Crystal & Space group & Case & experiment & Method & Remark & Result \\
\hline
Pb$_3$Se$_2$Te & Immm, No. 71 & (001) face, film 13.2 angstroms in thickness & - & LAK & doubtful: it includes the strain energy of another functional's geometry & surface formation energy 0.25 J/m^2 \\
In2AlSb3 & I-4m2 & (100) surface, 4.5 Å film & - & rSCAN & - & computed direct band gap 1.313 eV \\
antifluorite K2Se & Fm-3m & (111) surface, 12.9 Å film & - & DFT (LDA) & - & surface formation energy 0.22 J/m^2 \\
w-InN & - & (11-20) face, film 5.4 angstroms in thickness & InN (P63mc): electron affinity 5.7 eV & B3LYP & - & conduction band minimum below the vacuum level 4.48 eV \\
zeta′-Au$_5$Sn & - & neutral antisite Sn on the Au sublattice (next to 9 Au and 3 Sn), 24-atom supercell, Au-rich conditions & - & DFT-PBEsol & doubtful & formation enthalpy 0.76 eV \\
ScTaO$_4$ & Pnc2, No. 30 & Sc-site La, site fraction 1/4 & - & DFT-PBE & - & computed largest E$_g$ near the Fermi energy 3.424 eV; computed HOMO-LUMO gap 3.424 eV \\
CaH$_4$CdO$_4$ & - & neutral H vacancy (site 2 of 2) in a sheet, pure-element reservoirs, 20-atom supercell & - & PET-OMat-S (machine-learned potential) & - & formation enthalpy 3.18 eV \\
Fe & Fm-3m, No. 225 & - & Fe (Im-3m): volume 11.64 Å³/atom (10 K, diffraction) & MACE-MPA-0 (machine-learned potential) & - & atomic volume 10.3 Å³/atom \\
Zr$_2$CN & R-3m, No. 166 & (11-20) face, film 9.8 angstroms in thickness & - & WC & - & N(E) within ~0.2 eV of E$_F$ 0.396 states/eV per atom \\
ZnBi$_2$Se$_4$ & - & Se-site As (next to 3 Zn) in a sheet, 6.25% As substitution & - & DFT-PBEsol & - & separation of the outermost nuclei along the surface normal 9.918 Å; doped-site bond distance d$_{avg}$, averaged over the 3 nearest neighbours 2.596 Å; relative change in area per atom -0.083 % \\
CuPt$_3$Al$_{12}$ & Im-3m, No. 229 & - & - & DFT (LDA) & doubtful: it includes the strain energy of another functional's geometry & mixing enthalpy with respect to Pm-3m CuAl$_3$ and Pm-3m PtAl$_3$ -4.661 meV atom⁻¹ \\
LaAuGe & P63mc & - & - & DFT-PBE & - & N(E) within ~0.4 eV of E$_F$ 0.283 states/eV per atom \\
Sn$_3$SSe$_5$ & R3, No. 146 & two-dimensional (2D) nanosheet, 2 monolayers & bulk Sn3SSe5 (alloy, P-3m1): optical gap 1.41 eV (300 K, piezoreflectance) & HSE06@PBE & - & computed VBM–CBM gap 1.42 eV \\
MnNiP & P-62m, No. 189 & - & - & r2SCAN+rVV10 & - & N(E) within ~0.4 eV of E$_F$ 0.564 states/eV per atom; degree of spin polarisation around E$_F$ -22.75 %; maximum local spin moment 2.953 μ_B \\
InAlGa2O6 & Cm & neutral Ga-site vacancy (V_Ga) (site 2 of 2), 30-atom simulation cell & - & DFT-PBE & - & net spin magnetization integrated over the cell 2.999 μ_B; maximum local spin moment 0.542 μ_B \\
beta-Co & - & (111) face, film 10.0 angstroms in thickness & - & RPBE & doubtful & N(E) within ~0.2 eV of E$_F$ 2.507 states/eV per atom \\